* Nb2WCo4Ag (Pmmm): PET-OMat-S (machine-learned potential) (remark: without LO-TO splitting) maximum zone-center phonon frequency (no LO-TO splitting) 228 cm⁻¹
* cubic cesium silver bismuth bromide (Cs2AgBiBr6) (#225), (111) biaxial strain, ε∥ = +3%, ε⊥ = 0: DFT-PBEsol (remark: without LO-TO splitting) maximum zone-center phonon frequency (no LO-TO splitting) 157 cm⁻¹; vs lab value: unstrained Cs2AgBiBr6 (Fm-3m): highest zone-centre phonon = 177.3 cm⁻¹ (single crystal, multi-wavelength Raman spectroscopy)
* Co3Bi (I4/mmm): PET-OMat-S (machine-learned potential) (remark: without LO-TO splitting) maximum zone-center phonon frequency (no LO-TO splitting) 219 cm⁻¹
* orthorhombic CrFe (#51): DFT-PBEsol (remark: without LO-TO splitting) maximum zone-center phonon frequency (no LO-TO splitting) 288 cm⁻¹